Calculated properties

olivine-type Tm₂ZnS₄
functional: r2SCAN+rVV10
unit-cell edge length a: 13.243 Å
unit cell dimension b: 7.714 Å
c: 6.236 Å
measured: a = 13.308, b = 7.769, c = 6.285 Å (diffraction, on the paper's own axes)

CdI2-type zirconium diselenide
functional: optB86b-vdW
volume: 25.1 Å³ per atom

spinel Yb₂CdS₄
functional: HSE06+D3
computed direct band gap: 2.09 eV
measured: optical gap = 2.5 eV (spinel, approximate, optical absorption)

potassium titanyl arsenate in Pna2₁, No. 33
functional: PBE0
volume: 14.6 Å³ per atom
measured: volume = 14.56 Å³/atom (diffraction)